Cd4Hg2SeSTe4 in C222, +0.5% biaxial strain in the (001) plane by PET-OMat-S+D3(BJ) (machine-learned potential) → strain-induced change in total energy 0.182 meV/atom, half-trace of the in-plane stress tensor (compression negative) 0.179 GPa
GdAu6Si2 in P4/mmm by PBEsol+SOC (remark: doubtful) → electronic DOS in a window of about ±0.2 eV centered on the Fermi energy 0.418 states/eV per atom
Ag2CoSnS4 in I-4, +0.5% biaxial strain in the (001) plane by DFT-r2SCAN → largest on-site spin moment 2.353 Bohr magnetons, strain-induced change in total energy 0.173 meV/atom, half-trace of the in-plane stress tensor (compression negative) 0.248 GPa
Zr2IrNi3 in R-3m by PET-OMat-S (machine-learned potential) → wavenumber of the lowest-lying optical phonon at the Brillouin zone centre (negative if imaginary) 58.21 cm⁻¹
Pb₄SbAsBr₂ in I4̄m2 by MS0 → calculated band-gap energy 0.00 eV
In5Ga2AlN8 in P3m1, +3.38% shear strain between [1-100] and [11-20] by DFT-r2SCAN → strain-induced change in total energy 3.452 meV/atom, shear component of the stress tensor 2.347 GPa
Pt₅Al₆ in Immm by DFT-PBEsol → cell volume per atom 15.0 A^3/atom
KCr₂F₇ in Cmmm by r²SCAN+rVV10 (remark: not the ground state) → largest on-site spin moment 2.562 Bohr magnetons
FeCo₂Ge in P4/mmm by WC → electronic DOS in a window of about ±0.2 eV centered on the Fermi energy 0.781 states/eV per atom, Fermi-surface average of vF 2.578 10⁵ m/s, spin polarization around the Fermi energy -55.14 %, largest on-site spin moment 2.688 Bohr magnetons
UCoGa in P6̄2m, (0001) plane strained biaxially by +2.4%, remaining dimensions unchanged by TM → net magnetization 0.48 μ_B/atom; vs experiment: unstrained UCoGa (P-62m): saturation moment per atom 0.1867 μB (1.8 K, spontaneous magnetisation along c)
TiRhPdGa in F4̄3m, lattice parameters set to MnRhPdGa values by WC → electronic DOS in a window of about ±0.2 eV centered on the Fermi energy 0.855 states/eV per atom, Fermi-surface average of vF 2.719 10⁵ m/s
RhFeP₂ in P2₁/m by PET-OMat-S (machine-learned potential) → bulk modulus B0 198 GPa
Ga₂GeO₅ in Cmcm by DFT-r2SCAN → cell volume per atom 10.8 A^3/atom
Re₂SSeTe₂ in P3m1 by rev-vdW-DF2 → formation energy from the elements 0.02 eV/atom
Co2PdFe4 in I4mm, +0.8% biaxial strain in the (110) plane by DFT-r2SCAN → net magnetization 2.19 μ_B/atom
KTiSe₂ in C2/c by DFT-PBEsol → formation energy from the elements -1.14 eV/atom
CoPtNiSi3 in Pmm2 by DFT-r2SCAN → formation energy from the elements -0.31 eV/atom
Ti₂Co in I4/mcm by DFT (LDA) → cell volume per atom 13.9 A^3/atom; vs experiment: Ti2Co (Fd-3m): volume 12.70 Å³/atom (diffraction)
In₃Te₄ in R3̄m, under +4.5% shear between [112̄0] and [0001] by rVV10 → electronic DOS in a window of about ±0.2 eV centered on the Fermi energy 0.271 states/eV per atom, strain-induced change in total energy 2.266 meV/atom, shear component of the stress tensor 0.487 GPa
OsTeSe in P2/m by LAK (remark: doubtful: it includes the strain energy of another functional's geometry) → formation energy from the elements -0.07 eV/atom
Fe₇AlN₂ in P4/mmm by PBEsol+DMFT → calculated band-gap energy 0.00 eV
V6O in P-31m by DFT-PBEsol → electronic DOS in a window of about ±0.2 eV centered on the Fermi energy 1.404 states/eV per atom
BaLuCuS₂Te in Cmcm by DFT-PBEsol → cell volume per atom 25.6 A^3/atom
Ge₆Si₅C₃ in Cm, uniaxial [001] strain of +1% by DFT-PBEsol → cell volume per atom 16.7 A^3/atom